Formula & Space group & Case & Theory & Remark & Result & experiment \\
\hline
SrGa₄ & I4/mmm, no. 139 & - & r²SCAN & without LO-TO splitting & highest zone-center phonon 226 cm-1 & - \\
VWS2Te2 & P-6m2 & - & PBEsol & doubtful: it includes the strain energy of another functional's geometry & formation energy -0.49 eV/atom & - \\
Ga2AlB3N2As4 & Cm & - & PBEsol & - & formation energy -0.12 eV/atom & - \\
TlHSnF₆ & P1, no. 1 & - & LDA & doubtful: it includes the strain energy of another functional's geometry & formation energy -2.29 eV/atom & - \\
AuScS₂ & R3̄m, no. 166 & - & PBEsol & - & volume 22.0 Å³/atom & - \\
Li₃Ga & Fm3̄m, no. 225 & - & r²SCAN & - & volume 15.9 Å³/atom & - \\
ScCuPb & F4̄3m, no. 216 & with the lattice vectors of ScAuPb & HSE06 & - & density of states within about 0.2 eV of the Fermi level 0.133 states/eV per atom & - \\
Ba₄SeTe₃ & Cmmm, no. 65 & - & SevenNet-0 (machine-learned potential) & without LO-TO splitting & highest zone-center phonon 106 cm-1 & - \\
Ca4Si2Se7S & Pm & -0.8% biaxial strain in the (100) plane & r²SCAN & - & longest distance from Se to its first shell of neighbours 2.289 Å; strain normal to the (100) plane 0.603 % & - \\
Ta₃W₂Mo & Cmmm, no. 65 & - & HISS & - & computed band gap 0.00 eV & - \\
Ta₅VC₆ & P3̄m1, no. 164 & - & r²SCAN & - & density of states within about 0.4 eV of the Fermi level 0.343 states/eV per atom & - \\
InAl₅N₄As₂ & R3, no. 146 & (0001)-plane biaxial strain: +1.6% & vdW-DF3-opt2 & - & energy relative to the unstrained cell 6.056 meV/atom; mean in-plane stress, positive in tension 3.748 GPa & - \\
Ba₂SrLa₃N₃O₃ & Cm, no. 8 & - & r2SCAN+D3(BJ) & doubtful & electron effective mass 0.72 m_e & - \\
MnO₂ & Pnnm, no. 58 & external pressure of 4.5 GPa & AM05 & - & largest spin moment on one atom 2.706 μB & MnO2 (rutile, P42/mnm) at ambient pressure: ordered moment = 2.34 μB (for Mn, neutron scattering) \\
MgCdS₂ & I4̄2d, no. 122 & - & LDA & - & formation energy -1.10 eV/atom & - \\
MgV₂S₄ & C2/m, no. 12 & - & SOGGA & - & formation energy -1.14 eV/atom & - \\
Rb2H2S & I4/mmm & - & PBEsol & - & electron effective mass 0.48 m_e & - \\
CSi₇ & R3, no. 146 & - & HSE06 & - & computed band gap 0.00 eV & - \\
Mg₂PbGeAs₄ & I4̄, no. 82 & - & MACE-MPA-0 (machine-learned potential) & - & elastic constant C44 17.08 GPa; Poisson's ratio (Hill average) 0.374; longitudinal speed of sound in a polycrystal 3.702 km/s; transverse speed of sound in a polycrystal 1.658 km/s; elastic Debye temperature 183.4 K & - \\
Ti₂Ru₂C₃N & Cmmm, no. 65 & - & PET-MAD-S 1.6 (machine-learned potential) & - & bulk modulus 248 GPa & - \\
ZrMg₂Ga & I4/mmm, no. 139 & - & PET-OMAD-S (machine-learned potential) & without LO-TO splitting & highest zone-center phonon 301 cm-1 & - \\
BaMg₂AgGa & I4mm, no. 107 & with the lattice vectors of BaMg₂InGa & HSE06 & - & density of states within about 0.2 eV of the Fermi level 0.694 states/eV per atom & - \\
HgZnSe₂ & Cm, no. 8 & external pressure of 2 GPa & WC & - & computed band gap 0.00 eV & - \\
HfSn₂O₆ & P3̄1m, no. 162 & uniaxial [0001] strain of +2.4% & r²SCAN & without LO-TO splitting & highest zone-center phonon 717 cm-1 & - \\
LaYO₂Te & I4mm, no. 107 & - & PBEsol & - & mean electronic relative permittivity 7.221; long-wavelength refractive index (mean over directions) 2.687; birefringence (extraordinary less ordinary index) -0.304 & - \\
SnGeSi₄ & I4̄m2, no. 119 & -2.25% biaxial strain parallel to (001), zero out-of-plane strain & r²SCAN & - & computed band gap 0.38 eV & - \\
rhombohedral CdSnO₃ & - & - & PBE0 & - & computed band gap 3.49 eV & band gap = 3.07 eV (ilmenite) \\
TiZrS₃Se & Cm, no. 8 & - & LDA & doubtful: the gap is so narrow that the bands may be crossed or inverted & computed band gap 0.09 eV & - \\
BaIn₂TeSe₃ & C2, no. 5 & (100)-plane biaxial strain: -3% & PBEsol & without LO-TO splitting & highest zone-center phonon 227 cm-1 & - \\
Lu₂OSeF₂ & R3̄m, no. 166 & - & r²SCAN & - & lowest optical phonon at the zone centre (negative if imaginary) 53.80 cm⁻¹; mean electronic relative permittivity 4.629; long-wavelength refractive index (mean over directions) 2.151; birefringence (extraordinary less ordinary index) -0.068 & - \\
SnPb₃STeSe₂ & Pmm2, no. 25 & - & HSE06 & doubtful: it includes the strain energy of another functional's geometry & energy of mixing from SnPb3STe3 and SnPb3SSe3 in the Pmm2 structure 6.366 meV/atom & - \\
Be2Mg3Se5 & R3m & - & DD-r2SCANH & - & computed smallest direct gap 4.499 eV & - \\